| crystal | space group | method | volume per atom [A^3/atom] | measured |
|---|---|---|---|---|
| Si2ON2 | Cmc2_1 | DFT-PBEsol | 12.0 | volume 11.81 Å³/atom (diffraction) |
| LiYF4 | I41/a | revPBE | 12.8 | volume 11.93 Å³/atom (diffraction) |
| Ba4B11O20F | Cmc2_1 | LAK | 12.3 | volume 12.04 Å³/atom (296 K, diffraction) |
| B2 TlBr | - | PET-OMATPES (a learned potential that was trained on r²SCAN), at its own relaxed structure and not DFT's | 31.9 | volume 31.52 Å³/atom (diffraction) |
| Sn4As3 | R-3m | hybrid DFT (HSE06) | 25.6 | volume 24.76 Å³/atom (diffraction) |
| full-Heusler Co2VGa | - | MS2 | 11.7 | volume 12.08 Å³/atom (diffraction) |
| Co3S4 | Fd-3m | PBE+U | 15.8 | volume 14.84 Å³/atom (diffraction) |
| CsCdAuS2 | Cmme | vdW-DF3-opt2 | 27.7 | volume 27.93 Å³/atom (diffraction) |
| monoclinic Li2ZrO3 | C2/c | revPBE | 10.7 | - |
| B2 RuGa | Pm-3m | B3LYP | 14.0 | volume 13.64 Å³/atom (diffraction) |
| Ta4AlC3 | P6_3/mmc | r²SCAN+rVV10 | 12.7 | volume 12.64 Å³/atom (293 K, diffraction) |
| Y5Sn3 | P6_3/mcm | RPBE | 29.5 | volume 28.03 Å³/atom (diffraction) |
| D8₈ Mn5Si3 | - | LAK | 13.3 | volume 12.38 Å³/atom (diffraction) |
| alpha-Bi2O3 | P21/c | DFT-PBE | 17.3 | volume 16.51 Å³/atom (diffraction) |
| C15 ScAl2 | Fd-3m | MS2 | 17.9 | - |
| Rh2TiSn | I4/mmm | r²SCAN+D3 | 15.3 | - |